Computed values

| compound | symmetry | system | theory | remark | result | expt. |
|---|---|---|---|---|---|---|
| TiCoSi | Pnma, orthorhombic | in the unit cell of VCoSi | PBEsol | doubtful: the average over energy may be far from the value at the Fermi level itself, and can even change the other way | DOS near E_F (about ±0.4 eV) 0.730 states/eV per atom | - |
| LiCdAuSn | F-43m | - | LDA | - | ΔE_f -0.31 eV/atom | - |
| Nb₃W₃Co₆Pt | Cm, monoclinic | - | PET-OMat-S (machine-learned potential) | - | B_0 225 GPa | - |
| Mg₃ZnSe₄ | R3̄m, rhombohedral | - | PET-OMat-S (machine-learned potential) | without LO-TO splitting | top zone-centre optical mode 320 cm-1 | - |
| Ga2AlN3 | I-4m2 | - | LDA | - | volume per atom 10.9 Å3/atom | - |
| Cs2TeSe2 | Cmc21 | +1.6% uniaxial strain along [010] | LDA | - | conduction-band effective mass 0.56 m_0 | - |
| Al₂PAs | R3m, rhombohedral | +1.5% uniaxial strain parallel to [0001] | PBE | - | average lateral strain -0.281 % | - |
| K2Se3 | Cmc21 | - | LDA | - | lowest zone-center optical phonon frequency (negative if imaginary) 59.62 cm-1 | - |
| Mn₄AuZn₃ | P4/mmm, tetragonal | - | PBE | - | DOS near E_F (about ±0.2 eV) 0.611 states/eV per atom; spin polarisation in the vicinity of the Fermi level -33.80 %; largest on-site spin moment 3.631 μB | - |
| Y2Li2MgSn | P3m1 | on the lattice of Y2Ag2MgSn | PBE | - | nearest-neighbor distance averaged over all atoms 2.922 Å; mean radius of the first coordination shell around the lithium site 3.063 Å | - |
| TiSi₃O₈ | P3m1, trigonal | +4.5% biaxial strain in (101̄0), no Poisson relaxation | LDA | - | theoretical lowest direct bandgap 3.711 eV | - |
| body-centered cubic aluminum | - | - | optB88-vdW | - | volume per atom 17.3 Å3/atom | Al (Fm-3m): volume 16.41 Å³/atom (diffraction) |
| SrCdZnAs2 | P3m1 | +3% biaxial strain in the (0001) plane, other dimensions held | PBEsol | - | lowest zone-center optical phonon frequency (negative if imaginary) 55.06 cm-1 | - |
| Sc2GaAlO6 | R3 | - | PBEsol | - | theoretical band gap E_g 4.76 eV | - |
| InGa₃Al₂N₆ | Cm, monoclinic | +2.25% shear, axes [100] and [010] | PBE | - | nearest-neighbor distance averaged over all atoms 1.939 Å; minimum distance from N to its nearest neighbors 1.869 Å; longest N–X distance (X = first-shell neighbor) 2.176 Å | - |
| BaAl2ZrO6 | R32 | at 2 GPa | PBEsol | - | ΔV/V -1.113 % | - |